Calculated properties

DFT-r2SCAN gives Mg7In2 [P-31m, No. 162] a formation energy of -0.05 eV atom⁻¹.
DFT-r2SCAN gives VSb [Cmcm, No. 63] a formation energy of -0.28 eV atom⁻¹.
DFT-r2SCAN predicts that MnRh2ZnSb [P3m1, No. 156] has a bulk modulus K of 142 GPa.
DFT-r2SCAN gives LiSc3O4 [I4/mmm, No. 139] a net magnetization of 0.00 μB/atom.
DFT-r2SCAN gives PdSn2 [I41/acd] a net magnetization of 0.00 μB/atom.
r2SCAN+U predicts that a (01-12)-oriented surface of Fe2Mo3O12 [R-3, No. 148] (on: cation) has an adsorption energy for H2O bound to a cationic metal or metalloid centre of -1.07 eV, an adsorption energy for NH3 bound to a cationic metal or metalloid centre of -1.36 eV and a H2O adsorption energy minus NH3 adsorption energy on a metal/metalloid cation of 0.28 eV.
In experiments on Hg3Te2Cl2 (I213), the volume is 29.01 Å³/atom (diffraction). r2SCAN+rVV10 gives Hg3Te2Cl2 [I213, No. 199] an average volume per atom of 28.8 Å^3/atom.
r2SCAN+rVV10 gives a (0001)-oriented surface of Cs2Dy2SeS3 [R-3m, No. 166] an E_surf of 0.53 J m⁻².
r2SCAN+U predicts that Sc2WO6 [P2/c] has an average volume per atom of 10.9 Å^3/atom.
HSE06+D3 predicts that W3O8(SO4) [P21/c, No. 14] has a calculated minimum direct band gap of 2.50 eV, a bandgap calculated with spin–orbit coupling (SOC) of 2.42 eV, a crystallographic density Dx of 6.32 g/cc and a signed distance to the hull of all other phases (positive above) of 27 meV/atom.
r2SCAN+rVV10 gives Zn4ScTe6 [C2/m] an average volume per atom of 28.9 Å^3/atom.
r2SCAN+rVV10 gives a (1 0 0)-oriented surface of Ba3YBi3 [Cmce, No. 64] an E_surf of 0.43 J m⁻².
evGW0 predicts that Ga5O6N [P63mc, No. 186] has a calculated electronic band gap of 4.90 eV.
DFT-r2SCAN gives a (0 2 1)-oriented surface of MgAl6SiP8 [Pm, No. 6] an E_surf of 0.91 J m⁻².
derived from r2SCAN, and from the RPA on the lowest face (on RPBE's orbitals, with r2SCAN's relaxation) predicts that Cr3Si4 [I4/mmm, No. 139] has a product of shear modulus and interatomic spacing divided by the surface energy in the random phase approximation of 19.4.
r2SCAN+U gives LiMg2Al2VO8 [Imm2] a bulk modulus K of 99 GPa.
DFT-r2SCAN predicts that Cs6RhPd23Te12 [Immm, No. 71] (remark: the magnetic order is undecided) has a maximum magnetic moment on an individual atom of 0.31 Bohr magnetons, a saturation magnetisation μ_0M_s of 0.02 T, a Fermi-level spin polarization magnitude of 6 % and an energy gain of the FM state over the most stable alternative spin configuration of 1 meV per magnetic atom.
r2SCAN+U predicts that CuMn2AlO6 [C2/c, No. 15] has a maximum magnetic moment on an individual atom of 3.28 Bohr magnetons, a saturation magnetisation μ_0M_s of 0.00 T and an energy gain of the FM state over the most stable alternative spin configuration of -9.9 meV per magnetic atom.
r2SCAN+rVV10 predicts that Tl11AgSr12Br24Cl12 [Imm2, No. 44] has an average volume per atom of 32.9 Å^3/atom.
DFT-r2SCAN predicts that Pm30CdN30S [R-3] (remark: 4f moments left out) has a net magnetization of 0.00 μB/atom.
DFT-r2SCAN gives HfCoSi [Pnma, No. 62] a bulk modulus K of 181 GPa.
DFT-r2SCAN predicts that Cs2Cu3Se4 [Fmmm] has a calculated minimum direct band gap of 0.29 eV.
r2SCAN+rVV10 gives Cd3Zn7Cl16 [Pm, No. 6] a bulk modulus K of 19 GPa.
When LaCo5 (P6/mmm) is measured, the volume is 14.96 Å³/atom (diffraction). DFT-r2SCAN predicts that CaCu5-type LaCo5 has an average volume per atom of 14.7 Å^3/atom.
r2SCAN0 predicts that Ba35MgO36 [P3m1, No. 156] has a net magnetization of 0.00 μB/atom.
r2SCAN+rVV10 gives TaSbN2 [R-3m, No. 166] a formation energy of -0.64 eV atom⁻¹.
RPBE predicts that a (0 0 1)-oriented surface of UHf3C4 [C2/m, No. 12] has an E_ads(N) from RPBE of -0.89 eV.
DFT-r2SCAN predicts that a (20-23)-oriented surface of TaNbN2 [P-6m2, No. 187] has an E_surf of 2.72 J m⁻².
the study of doping limits (r2SCAN+rVV10, against HSE06's band edges) predicts that BaMgSbF [P4/nmm, No. 129] has a p-type doping limit relative to the valence band maximum of 0.02 eV and an E_CBM − E_pin for n-type doping of -0.23 eV.
DFT-r2SCAN predicts that MgTe6O13 [R-3, No. 148] has a rigidity modulus of 35 GPa and a Young's modulus (Y) of 84 GPa.
DFT-r2SCAN predicts that Li2Zr4O3 [R-3m, No. 166] has a weighted surface energy γ̄ (Wulff shape) of 0.91 J m⁻², a relative area of the most exposed facet family in the Wulff construction of 59 %, a degree of flatness of the equilibrium particle shape of 2.87, an elongation of the equilibrium morphology of 1, a sphericity of the equilibrium crystal shape of 0.76 and an energy of formation of a 5 nm nanocrystal of -1.790 eV atom⁻¹.
DFT-r2SCAN predicts that TiMoN2 [P63/mmc, No. 194] has a formation energy of -1.04 eV atom⁻¹.